Simulation summary

At the r²SCAN+rVV10 level, ScAs3S6 (R-3, no. 148) shows a formation energy from the elements of -0.57 eV atom⁻¹.
According to r²SCAN+rVV10, LiInGe2O6 (C2/c) has a formation energy from the elements of -1.96 eV atom⁻¹.
According to r²SCAN+rVV10, CaHg2Cd (Fm-3m, no. 225) has a formation energy from the elements of -0.43 eV atom⁻¹.
At the r²SCAN level, Sc2Ru5B4 (Pbam, no. 55) shows a formation energy from the elements of -0.68 eV atom⁻¹.
At the HSE06 level, SrLaInO4 (Pca21) shows a formation energy from the elements of -2.63 eV atom⁻¹.
At the r²SCAN+U level, RbO3 (P21/c) shows a formation energy from the elements of -0.78 eV atom⁻¹.
At the rev-vdW-DF2 level, PbSb2Te4 (R-3m, no. 166) shows a formation energy from the elements of -0.19 eV atom⁻¹.
According to r²SCAN+U, Li2Ni3F8 (P4_332, no. 212) has a formation energy from the elements of -2.54 eV atom⁻¹.
At the r²SCAN level, Ta2V3Si (P6_3/mmc, no. 194) shows a formation energy from the elements of -0.37 eV atom⁻¹.
According to r²SCAN, Heusler Ni2MnSn has a formation energy from the elements of -0.24 eV atom⁻¹. Experimentally, it has a formation enthalpy of -119 kJ/mol (give or take 0.03, by high-temperature direct reaction calorimetry).
According to r²SCAN, Ta2Cr2C3 (R-3m, no. 166) has a formation energy from the elements of -0.37 eV atom⁻¹.
According to r²SCAN, HoCd3Pb (Cmmm, no. 65) has a formation energy from the elements of -0.30 eV atom⁻¹.
At the r²SCAN level, Pr3Pt4 (R-3) shows a formation energy from the elements of -1.15 eV atom⁻¹.
At the r²SCAN+rVV10 level, NiAs-type magnesium sulfide (P6_3/mmc, no. 194) shows a formation energy from the elements of -1.67 eV atom⁻¹. Measurements on MgS (Fm-3m) find a formation enthalpy of -1.79 eV/atom (298.15 K).
At the r²SCAN+rVV10 level, RbLiZnTe2 (I-4m2, no. 119) shows a formation energy from the elements of -1.01 eV atom⁻¹.
At the r²SCAN level, α-vanadium pentoxide shows a formation energy from the elements of -2.47 eV atom⁻¹. In experiments on it, the formation enthalpy is -1600 kJ/mol (298 K).
At the HSE06 level, lanthanum orthoantimonate (Pbcn, no. 60) shows a formation energy from the elements of -2.43 eV atom⁻¹.
According to r²SCAN, YPdIn (P-62m, no. 189) has a formation energy from the elements of -0.90 eV atom⁻¹.
According to r²SCAN+U, Cu2NiSiO5 (C2/c) has a formation energy from the elements of -1.44 eV atom⁻¹.
According to r²SCAN, ZrCrAs2 (P6_3mc, no. 186) has a formation energy from the elements of -0.82 eV atom⁻¹.
According to r²SCAN, magnesium germanium nitride (I-42d, no. 122) has a formation energy from the elements of -0.71 eV atom⁻¹.
At the r²SCAN level, Dy4ZnS2 (Cmcm, no. 63) shows a formation energy from the elements of -1.44 eV atom⁻¹.
According to r²SCAN, HfZr4C5 (I4/m, no. 87) has a formation energy from the elements of -1.02 eV atom⁻¹.
According to r²SCAN+U, SrCu3Mn4O12 (Im-3, no. 204) has a formation energy from the elements of -1.71 eV atom⁻¹.
At the r²SCAN+rVV10 level, Ac3Zn2Si4 (C2/m, no. 12) shows a formation energy from the elements of -0.69 eV atom⁻¹.
According to r²SCAN+U, NaMn3(CO3)4 (C2) has a formation energy from the elements of -1.81 eV atom⁻¹.
According to r²SCAN, zinc pyroarsenate (C2/c, no. 15) has a formation energy from the elements of -1.48 eV atom⁻¹.
According to r²SCAN+rVV10, strontium azide (Fddd, no. 70) has a formation energy from the elements of -0.29 eV atom⁻¹. Experiment gives Sr(N3)2 (Fddd) a formation enthalpy of 1.7 kcal/mol.
At the r²SCAN+rVV10 level, Ba4SnS5 (I4/m, no. 87) shows a formation energy from the elements of -2.02 eV atom⁻¹.
At the r²SCAN level, Ta3NbS6 (P6_322, no. 182) shows a formation energy from the elements of -1.28 eV atom⁻¹.
According to r²SCAN+U, CaNiP2O7 (P-1) has a formation energy from the elements of -2.60 eV atom⁻¹.
According to r²SCAN, Be2C (Fm-3m) has a formation energy from the elements of -0.28 eV atom⁻¹. Experiment gives it a formation enthalpy of -117 kJ/mol (at 298 K, by solution calorimetry).